compound; symmetry; system; method; remark; result; lab value
Ni4Nb2O9; P-3c1; -; r2SCAN+U; -; cell volume per atom 11 Å³ per atom; Ni4Nb2O9 (Pbcn): volume 10.57 Å³/atom (diffraction)
rhombohedral Ba8O7 (barium oxide); R-3m; -; optB86b-vdW; -; "ρ_calc 5.80 g/cm³; E_hull (compound itself excluded from the hull) 19 meV per atom; DOS at E_F 0.21 per eV per atom"; -
TlCuS; P4/nmm; temperature: 300; Boltzmann equation in r2SCAN+rVV10; -; mean relative phonon linewidth at room temperature (BTE, r2SCAN) 20.40 %; -
monoclinic Pr2IBrCl4; Pm; -; r2SCAN+rVV10; 4f moments left out; magnetization M 0.0 Bohr magnetons per atom; -
rhombohedral CdHfS3 (cadmium hafnium sulfide); R-3; -; DFT-r2SCAN; -; magnetization M 0.0 Bohr magnetons per atom; -
hexagonal Zr3Nb2Ge3 (zirconium niobium germanide); P6_3/mcm; spin-orbit: if heavy; phonons alone in r2SCAN, at 300 K; -; "phonon-limited electrical resistivity at room temperature 61.68 uOhm cm; electron mean free path at room temperature 3.9 nm"; -
NiAs-type ScTe; -; -; r2SCAN+rVV10; -; formation energy per atom -1.4 eV/atom; -
tetragonal CdIn2SnP4 (cadmium indium tin phosphide); I-42m; temperature: 300; DFT-r2SCAN; -; "highest principal lattice thermal conductivity (LTC) at room temperature from an r2SCAN phonon BTE calculation 27.48 W m⁻¹ K⁻¹; isotope-pure κ_ph at room temperature, averaged over directions (BTE, r2SCAN) 28.43 W m⁻¹ K⁻¹; proportion of heat-carrying phonon scattering due to four-phonon interactions in an r2SCAN BTE calculation at room temperature 18.4 %; cutoff MFP giving half of the total lattice thermal conductivity at room temperature by the BTE with the r2SCAN meta-GGA 468.8 nm; κ_ph,a (300 K, r2SCAN BTE) 27.27 W m⁻¹ K⁻¹; BTE-calculated b-direction phonon thermal conductivity κ_ph at room temperature in r2SCAN 27.27 W m⁻¹ K⁻¹"; -
Hf2ZrB2C2; R-3m; spin-orbit: if heavy; Ziman's formula (on r2SCAN's electron-phonon coupling, with PBEsol's spin-orbit correction); -; temperature coefficient of resistivity (TCR) due to electron-phonon scattering at room temperature 0.510 % per K; -
rhombohedral Pb2P2Se6; R-3; temperature: 600, bands: hse06, carriers: holes, doping: 19; perturbation theory (r2SCAN); -; high-frequency dielectric constant ε_∞ used in the AMSET calculation 7.7; -
cubic MnO2 (manganese oxide); Pa-3; -; r2SCAN+U; -; "ρ_calc 5.61 g/cm³; E_hull (compound itself excluded from the hull) 162 meV per atom"; MnO2 (pyrolusite (beta, rutile type), P42/mnm): density 5 g/cm³ (approximate value)
orthorhombic intermetallic VW (151) surface; Cmmm; -; DFT-PBEsol; -; specific surface energy 3.5 J/m²; -
triclinic Y2Hg9Ge4F24 (01-4) surface; P-1; -; r2SCAN+D4; perhaps lowered by a distortion; specific surface energy 0.3 J/m²; -
tetragonal Be2TeSe; P-4m2; -; HSEsol; -; cell volume per atom 19 Å³ per atom; -
rhombohedral CaAl2Si2As2; R-3m; temperature: 300; DFT-HSE06; -; lattice thermal cond. κ_latt ∥ c (T = 300 K, HSE06, Boltzmann eq.) 12.71 W m⁻¹ K⁻¹; -
tetragonal KLi2TaTe4 (potassium lithium tantalum telluride); I-42m; -; HSE06+D3; -; magnetization M 0.0 Bohr magnetons per atom; -